Crystal	Symmetry	Case	Theory	Remark	Result	experiment
NbMoS4	Pmma, #51	-	LDA	doubtful	density of electronic states g(E) within roughly 0.4 eV on either side of the Fermi level 0.454 states/eV per atom	-
Heusler ZrCo2Sn	Fm-3m, #225	(110) slab, thickness t = 6.6 Å	PBEsol	-	magnetization M 0.1 μB/atom	-
ordered Hf0.5Zr0.5S2	P2/m, #10	sheet, 1 layer thick	PBE+D3(BJ)	-	conduction band minimum below the vacuum level 5.3 eV	-
ordered Hf0.5Zr0.5S1.25Se0.75	Cm, #8	sheet, 2-layer slab	LDA	-	theoretical E_gap 0.4 eV	-
Al2PAs	P3m1	-	rSCAN	-	theoretical largest spacing between adjacent energy levels near the Fermi level 2.050 eV; theoretical energy of the lowest unoccupied state relative to the highest occupied state 2.050 eV	-
Cr2MoB12	Immm, #71	-	SevenNet-0 (machine-learned potential)	-	modulus of rigidity (Hill average) 116.5 GPa; Hill Young's modulus EH 301.9 GPa; highest Gamma-point phonon wavenumber of the calculated cell 947.4 cm^-1; mixing enthalpy with respect to Immm CrB4 and Immm MoB4 41.52 meV per atom	-
InGa2Al3N6	P3m1, #156	Al-site Pb (site 1 of 3), 1/9 substitution	PBEsol	-	net μ_spin per cell 0.920 μB; maximum site-projected spin moment 0.152 μB	-
rock salt VC	-	-	PBE	-	atomic volume 9 A^3/atom	volume 9.14 Å³/atom (diffraction)
TaW2	Fmmm	-	MACE-MPA-0 (machine-learned potential)	-	formation enthalpy -0.1 eV/atom	-
α-Li3N	-	(10-10) slab, thickness t = 15.6 Å	PBE	-	ionisation energy 2.7 eV	-
TiTaRu2	P4/mmm, #123	-	PBEsol	-	atomic volume 15 A^3/atom	-
ordered In0.75Ga0.25P0.25Sb0.75	Cm, #8	-	MACE-MPA-0 (machine-learned potential)	-	formation enthalpy -0.1 eV/atom	-
RbAlHf2O6	P4/mmm, #123	-	SevenNet-l3i5+D3(BJ) (machine-learned potential)	-	atomic volume 14 A^3/atom	-
TiTaC	Imma, #74	Ta-site Sc, x_Sc = 25%	PBE+SOC	-	density of electronic states g(E) within roughly 0.4 eV on either side of the Fermi level 0.574 states/eV per atom	-
ordered GaSe0.5S0.5	P63mc, #186	S-site As, doped at 1 in 8, biaxially strained by -1.5% in the (0001) plane	PW91	doubtful: it includes the strain energy of another functional's geometry	substitution energy 2.0 eV	-
CoNiCu	I4mm, #107	neutral Ni vacancy defect, 27-atom supercell	PBEsol	-	average outward movement of the atoms coordinating the defect site -0.028 Å; largest displacement of a host atom 0.057 Å	-